{"compound": "monoclinic Hf3Ge3N8", "space_group": "C2, #5", "system": "Ga_Ge defect (site 1 of 2), 1 in 6", "method": "DD-RSH-CAM", "calculated widest gap near the Fermi level [eV]": 2.150, "calculated gap between filled and empty levels [eV]": 0.773, "net spin moment of the cell [μB]": 1, "largest spin moment on one atom [μB]": 0.305}
{"compound": "monoclinic ScInTe3", "space_group": "Cc, #9", "method": "HSE06", "calculated widest gap near the Fermi level [eV]": 1.163, "calculated gap between filled and empty levels [eV]": 1.163}
{"compound": "orthorhombic BaMgF4", "space_group": "Cmcm, #63", "expt.": "BaMgF4 (Cmc21): optical gap 9.5 eV (absorption onset from transmission and excitation spectra)", "method": "HSE06", "calculated widest gap near the Fermi level [eV]": 9.209, "calculated gap between filled and empty levels [eV]": 9.209}
{"compound": "monoclinic ordered Cd0.5Hg0.5Te", "space_group": "P2_1/c, #14", "system": "neutral Va_Cd defect, 32-atom cell", "method": "GW (G0W0 from r²SCAN)", "calculated widest gap near the Fermi level [eV]": 1.123, "calculated gap between filled and empty levels [eV]": 1.123}
{"compound": "M-carbon (C)", "system": "neutral Va_C defect (site 3 of 4), 32-atom cell", "expt.": "undoped C (diamond, Fd-3m): band gap 5.5 eV", "method": "PBEsol0", "remark": "doubtful", "calculated widest gap near the Fermi level [eV]": 1.778, "calculated gap between filled and empty levels [eV]": 1.778}
{"compound": "monoclinic KN2O2SF5", "space_group": "P2_1/m, #11", "system": "P_N defect (2-fold site), 1 in 8", "method": "HSE06+D3", "calculated widest gap near the Fermi level [eV]": 3.485, "calculated gap between filled and empty levels [eV]": 3.485}
{"compound": "monoclinic Pb3S2Te", "space_group": "C2/c, #15", "system": "In_Pb defect (site 1 of 2), 1 in 18", "method": "r2SCAN", "calculated widest gap near the Fermi level [eV]": 0.310, "calculated gap between filled and empty levels [eV]": 0.000}
{"compound": "monoclinic AgTeO3", "space_group": "P2_1/m, #11", "method": "HSE06", "calculated widest gap near the Fermi level [eV]": 2.790, "calculated gap between filled and empty levels [eV]": 2.790}
{"compound": "triclinic Na2Ge3P3", "space_group": "P-1, #2", "method": "HSE06", "calculated widest gap near the Fermi level [eV]": 1.765, "calculated gap between filled and empty levels [eV]": 1.765}
{"compound": "Cd2OS", "space_group": "Pnma", "system": "Hg substituting for Cd (4-fold site), 1 in 16", "method": "DD-RSH-CAM", "calculated widest gap near the Fermi level [eV]": 1.400, "calculated gap between filled and empty levels [eV]": 1.400}
{"compound": "orthorhombic BeH2O2", "space_group": "P2_12_12_1, #19", "system": "B_Be defect, 1 in 8", "method": "PBEsol", "remark": "doubtful: the cell isn't fully relaxed", "calculated widest gap near the Fermi level [eV]": 5.272, "calculated gap between filled and empty levels [eV]": 0.000}
{"compound": "monoclinic InCrGaF6", "space_group": "C2, #5", "system": "neutral Va_F defect (site 3 of 3), 27-atom cell", "method": "DD-r²SCANH", "calculated widest gap near the Fermi level [eV]": 4.540, "calculated gap between filled and empty levels [eV]": 4.540, "net spin moment of the cell [μB]": 11, "largest spin moment on one atom [μB]": 3.391}
{"compound": "orthorhombic BaZrO3", "space_group": "Imma, #74", "expt.": "BaZrO3 (cubic perovskite, Pm-3m): band gap 5.3 eV", "method": "optB86b-vdW", "calculated widest gap near the Fermi level [eV]": 3.344, "calculated gap between filled and empty levels [eV]": 3.344}
{"compound": "PbCd5S2Se4", "space_group": "Cm", "system": "neutral Cd vacancy (site 2 of 5), 36-atom cell", "method": "r2SCAN", "calculated widest gap near the Fermi level [eV]": 1.393, "calculated gap between filled and empty levels [eV]": 1.393}
{"compound": "rhombohedral Ga7Te10", "space_group": "No. 155", "system": "gold-for-tellurium substitution (site 2 of 5), 1 in 20", "method": "HSE06", "calculated widest gap near the Fermi level [eV]": 1.082, "calculated gap between filled and empty levels [eV]": 0.000}
{"compound": "chalcopyrite CuGaTe2", "space_group": "I-42d, #122", "expt.": "band gap 1.24 eV (at about 300 K)", "method": "DSH", "calculated widest gap near the Fermi level [eV]": 1.671, "calculated gap between filled and empty levels [eV]": 1.671}